DFT results

Task: estimate the DFT (LDA) result for monoclinic AlGaO3.
Answer: calculated lowest direct band-gap energy E_dir 3.502 eV
Measurements on AlGaO3 (alloy, R-3c) find a band gap of 6.45 eV (film, XPS energy-loss onset).

Q: What does DFT (PBEsol) give for the (001) perovskite MgGeO3 surface [Pnma, no. 62] (7.4 Å film)?
A: The calculated lowest direct band-gap energy E_dir is 1.872 eV.
In the lab, bulk MgGeO3 (Pbca) shows an optical gap of 5.68 eV (polycrystal, 295 K, diffuse reflectance).

Q: What does HSE06@PBE give for a thin film exposing the (10-10) face of ZnS (about 13 Å thick)?
A: The calculated lowest direct band-gap energy E_dir is 3.302 eV.

Task: estimate the DFT (PBE) result for ZnMgO2 [P3m1, no. 156].
Answer: calculated lowest direct band-gap energy E_dir 1.933 eV
In the lab, ZnMgO2 (alloy, P63mc) shows a band gap of 4.5 eV (film).

Q: What does PBE+D3 give for an isolated sheet of Ga2SeS [P6_3mc, no. 186] (1 layer)?
A: The calculated lowest direct band-gap energy E_dir is 2.399 eV.

Q: What does PBE0@PBE give for Zr2Se3S [Cm, no. 8]?
A: The calculated lowest direct band-gap energy E_dir is 1.555 eV.

Task: estimate the DFT (PBE) result for the (11-20) Zn4SSe2Te surface [P3m1, no. 156] (6.1 Å film).
Answer: calculated lowest direct band-gap energy E_dir 2.103 eV

Task: estimate the HSE06@PBE result for the (010) GeSi2 surface [Imm2, no. 44] (11.8 Å film, hydrogen-capped).
Answer: calculated lowest direct band-gap energy E_dir 1.585 eV

Q: What does hybrid DFT (HSE06) give for a sheet of 1T-HfS2 [P-3m1] (2 layers)?
A: The calculated lowest direct band-gap energy E_dir is 2.922 eV.

Q: What does DFT (r2SCAN) give for the (110) NbLuO4 surface [I4_1/amd, no. 141] (10.1 Å film)?
A: The calculated lowest direct band-gap energy E_dir is 4.216 eV.

Q: What does HSE06@PBE give for the (110) GaAs surface (6.1 Å film)?
A: The calculated lowest direct band-gap energy E_dir is 1.605 eV.
In experiments on bulk GaAs (F-43m), the band gap is 1.4 eV (300 K).

Task: estimate the DFT (LDA) result for an isolated sheet of PbSb2Te4 [R-3m, no. 166] (2 layers).
Answer: calculated lowest direct band-gap energy E_dir 0.359 eV

Q: What does PBE0@PBE give for an isolated sheet of BiSbSeTe2 [R3m, no. 160] (2 layers)?
A: The calculated lowest direct band-gap energy E_dir is 1.211 eV.

Task: estimate the PBE+D3(BJ) result for beta-Si3N4 [P63/m].
Answer: calculated lowest direct band-gap energy E_dir 4.406 eV
As measured, Si3N4 (cubic spinel, Fd-3m) has a band gap of 4.8 eV (powder, soft X-ray absorption and emission spectroscopy).

Q: What does DFT (PBE) give for the (110) SrBaO2 surface [P4/mmm, no. 123] (13.6 Å film)?
A: The calculated lowest direct band-gap energy E_dir is 1.968 eV.

Q: What does PBEsol+D3 give for Janus SnSSe?
A: The calculated lowest direct band-gap energy E_dir is 1.087 eV.